Calculations on InGa4PSb4 [R3m] with PET-OMat-S (machine-learned potential) yield an average volume per atom of 29.4 Å3/atom.
Calculations on trigonal Hf$_{2}$TiS$_{3}$Se$_{3}$ [P3m1, #156] ((0001) plane strained biaxially by +1.2%) with PBE+D3(BJ) yield a lattice constant a of 3.635 Å, a lattice parameter c of 17.42 Å, a calculated density of 6.148 g/cm3, a mean distance to the closest neighbouring atom of 2.548 Å, a minimum first-shell distance around Ti of 2.443 Å and a maximum distance from Ti to its first-shell neighbors of 2.606 Å.
With PBE+D3, we obtain for trigonal ordered In$_{0.25}$Ga$_{0.75}$Te$_{0.25}$Se$_{0.75}$ [P3m1, #156] (shear strain of +3.6% between the [1$\bar{1}$00] and [11$\bar{2}$0] directions) a theoretical band gap of 0.22 eV.
With SevenNet-l3i5 (machine-learned potential), we obtain for rhombohedral ordered In$_{0.5}$GaAl$_{0.5}$S$_{3}$ [R3, #146] an E$_{f}$ of -0.61 eV atom⁻¹.
With GFN1-xTB (tight binding), we obtain for tetragonal SnSi$_{2}$ [I4/mmm, #139] a total energy with respect to the Imm2 structure of 70.70 meV/atom.
Calculations on HfSn3O8 [P-42m] with PBEsol yield an average volume per atom of 11.3 Å3/atom.
With PBE, we obtain for hexagonal NbMoN$_{2}$ [P6$_{3}$/mmc, #194] a calculated density of 8.650 g/cm3, a mean distance to the closest neighbouring atom of 2.179 Å, a lattice constant a of 2.884 Å, a lattice parameter c of 11.56 Å and an avg. NN distance at the Nb site (6 neighbors) of 2.259 Å.
Calculations on LuIn3 [Pm-3m] with PBE yield a ν$_{H}$ of 0.312, a polycrystalline longitudinal sound velocity of 3.092 km/s, a transverse elastic wave velocity in the polycrystal of 1.615 km/s and a Debye temperature (elastic) of 185.0 K. Experiment gives it a Debye temperature of 151 K (AuCu3 type, single crystal, Bloch-Grüneisen fit to resistivity).
Calculations on orthorhombic ordered Sr$_{0.5}$Ca$_{0.5}$TiO$_{3}$ [Cmcm, #63] with MACE-MPA-0 (machine-learned potential) yield an E$_{f}$ of -3.28 eV atom⁻¹.
Calculations on rhombohedral InGaO$_{3}$ [R$\bar{3}$, #148] with PBE yield a theoretical band gap of 1.54 eV. When InGaO3 (β-Ga2O3 type, C2/m) is measured, the band gap is 3.3 eV (approximate).
Calculations on tetragonal SrCo$_{2}$P$_{2}$ [I4/mmm, #139] (uniaxially strained by +1.6% along [001]) with r²SCAN yield a theoretical band gap of 0.00 eV.
Calculations on CsRbCl2 [P-3m1] (+2% biaxial strain in the (0001) plane) with vdW-DF-cx yield an E$_{strain}$ of 2.452 meV/atom and an avg. in-plane stress (+ = tension) of 0.502 GPa.
With PBE, we obtain for monoclinic TaNb$_{2}$W$_{3}$C$_{5}$ [Cm, #8] ((010) plane strained biaxially by +1%) an electronic density of states near the Fermi level (within about 0.4 eV) of 0.400 states/eV per atom.
With PBEsol, we obtain for monoclinic CdSnO$_{3}$ [C2/m, #12] ((100) plane strained biaxially by -1.6%) a theoretical minimum direct energy gap of 0.665 eV. In the lab, unstrained CdSnO3 (Pnma) shows an optical gap of 3.0 eV (at an unstated temperature).
With PBE+D3, we obtain for monoclinic ordered In$_{0.8}$Al$_{0.2}$N [C2/m, #12] ((001) biaxial strain, ε$_{∥}$ = +2%, ε$_{⊥}$ = 0) a theoretical band gap of 0.21 eV.
Calculations on orthorhombic ordered Cd$_{0.25}$Zn$_{0.75}$S$_{0.5}$Te$_{0.5}$ [Cmm2, #35] (ordered, space group Cmm2) with PBEsol yield an average volume per atom of 24.7 Å3/atom.